{"compound": "LuFeH₅", "space_group": "#63", "method": "DFT-r2SCAN", "K_0 [GPa]": 95}
{"compound": "BaSrMgF6", "space_group": "P-31c", "method": "DFT-r2SCAN", "K_0 [GPa]": 53}
{"compound": "Mn₂Al₅", "space_group": "#194", "method": "DFT-r2SCAN", "K_0 [GPa]": 103}
{"compound": "SrCa₂IrO₆", "space_group": "#14", "method": "DFT-r2SCAN", "K_0 [GPa]": 108}
{"compound": "Sr₂SiTe₂Se₂", "space_group": "#11", "method": "r2SCAN+rVV10", "K_0 [GPa]": 34}
{"compound": "ScTiFeCo", "space_group": "#216", "method": "DFT-r2SCAN", "K_0 [GPa]": 124}
{"compound": "C₁₀H₂₈ClN₅O₁₁S", "space_group": "#5", "method": "r2SCAN+rVV10", "K_0 [GPa]": 21}
{"compound": "Sr₃Al₂HfO₈", "space_group": "#164", "method": "DFT-r2SCAN", "K_0 [GPa]": 116}
{"compound": "BaLaAlO₄", "space_group": "#19", "method": "DFT-r2SCAN", "K_0 [GPa]": 113}
{"compound": "ordered SrCu₂Sn₀.₅Ge₁.₅", "space_group": "#115", "method": "DFT-r2SCAN", "K_0 [GPa]": 77}
{"compound": "Ag₂Au₈Sn", "space_group": "#12", "method": "DFT-r2SCAN", "K_0 [GPa]": 129}
{"compound": "Sc₄GeBiSe₂", "space_group": "#10", "method": "DFT-r2SCAN", "K_0 [GPa]": 76}
{"compound": "VCrAl", "space_group": "#107", "method": "DFT-r2SCAN", "K_0 [GPa]": 120}
{"compound": "Ba8BiP4", "space_group": "C2/m", "method": "r2SCAN+rVV10", "K_0 [GPa]": 18}
{"compound": "thallium indium disulfide-III", "method": "DFT-r2SCAN", "K_0 [GPa]": 53}
{"compound": "NbMoS₄", "space_group": "#187", "method": "r2SCAN+rVV10", "K_0 [GPa]": 55}
{"compound": "LaYSi3", "space_group": "Cmcm", "method": "DFT-r2SCAN", "K_0 [GPa]": 90}
{"compound": "Ba₂TaNb₄O₉", "space_group": "#123", "method": "DFT-r2SCAN", "K_0 [GPa]": 194}
{"compound": "BaAg₂SiTeS₃", "space_group": "#1", "method": "r2SCAN+rVV10", "K_0 [GPa]": 38}
{"compound": "ZrPt₇Si₂", "space_group": "#139", "method": "DFT-r2SCAN", "K_0 [GPa]": 234}
{"compound": "Hf₃TaFe₈", "space_group": "#160", "method": "DFT-r2SCAN", "K_0 [GPa]": 165, "lab value": "Hf3TaFe8 (alloy, P63/mmc): bulk modulus 247 GPa (synchrotron X-ray diffraction to 10 GPa)"}
{"compound": "AgCuHgSnTe₄", "space_group": "#82", "method": "r2SCAN+rVV10", "K_0 [GPa]": 48}
{"compound": "CaMgAg₆", "space_group": "#25", "method": "DFT-r2SCAN", "K_0 [GPa]": 70}
{"compound": "Mg₃BiSb", "space_group": "#2", "method": "r2SCAN+rVV10", "K_0 [GPa]": 34}
{"compound": "Cu₂AuAl", "space_group": "#139", "method": "DFT-r2SCAN", "K_0 [GPa]": 153}
{"compound": "Ba2TeSe3", "space_group": "Immm", "method": "r2SCAN+rVV10", "K_0 [GPa]": 40}
{"compound": "Ca₃Tl₅", "space_group": "#63", "method": "DFT-r2SCAN", "K_0 [GPa]": 37}
{"compound": "Ba₆NiPd₂", "space_group": "#12", "method": "r2SCAN+rVV10", "K_0 [GPa]": 14}
{"compound": "Sr₃SnS₄", "space_group": "#25", "method": "r2SCAN+rVV10", "K_0 [GPa]": 52}
{"compound": "CrZn₇", "space_group": "#225", "method": "DFT-r2SCAN", "K_0 [GPa]": 91}
{"compound": "PdAl₄Si", "space_group": "#141", "method": "DFT-r2SCAN", "K_0 [GPa]": 102}
{"compound": "CrZr6I12", "space_group": "R-3", "method": "r2SCAN+rVV10", "K_0 [GPa]": 22}